DFT results

ordered Ga0.75Al0.25N (space group P3m1), -1.6% strain applied along the [0001] axis
functional: WC
calculated minimum direct energy gap: 2.424 eV
experiment: Ga0.75Al0.25N (alloy, P63mc): band gap 3.95 eV (film, 106 nm, 300 K, spectroscopic ellipsometry)

paraelectric LiNbO3, -1.5% equibiaxial strain in (0001)
functional: HSE06@PBE
calculated minimum direct energy gap: 4.742 eV
experiment: unstrained LiNbO3 (R3c): smallest direct gap 3.8 eV (single crystal, optical absorption)

Ag2H2PCl (space group Pm), -1% equibiaxial strain in (100)
functional: PBE+D3(BJ)
calculated minimum direct energy gap: 0.909 eV

ordered In0.8Ga0.2P (space group Imm2), [001] axis strained by +3%, remaining dimensions unchanged
functional: GLLB-SC
calculated minimum direct energy gap: 1.315 eV
experiment: unstrained In0.8Ga0.2P (alloy, F-43m): band gap 1.54 eV (single crystal, 300 K, direct, absorption)

Mo4SeTe7 (space group P3m1), +1% uniaxial strain along [1-100]
functional: rev-vdW-DF2
calculated minimum direct energy gap: 0.557 eV

ordered Ge0.25Si0.75O2 (space group C2), -2% equibiaxial strain in (100)
functional: DFT (PBEsol)
calculated minimum direct energy gap: 4.927 eV

TlSe-type TlInTe2
functional: DFT (PBEsol)
calculated minimum direct energy gap: 0.397 eV

InAlO3 (space group P6_3/mmc), -0.5% strain applied along the [0001] axis
functional: PBEsol0
calculated minimum direct energy gap: 4.991 eV

K3Au3Sb2 (space group R-3m)
functional: HSE06@PBE
calculated minimum direct energy gap: 1.583 eV

ordered AlP0.25As0.75 (space group Cm), at the lattice parameters of Ga4PAs3
functional: hybrid DFT (HSE06)
calculated minimum direct energy gap: 2.498 eV

marshite (CuI)
functional: DFT (LDA)
calculated minimum direct energy gap: 1.607 eV
experiment: band gap 3.1 eV (zincblende)

CdHg2Zn2S5 (space group Imm2), +1.5% equibiaxial strain in (010)
functional: HSE06@PBE
calculated minimum direct energy gap: 1.528 eV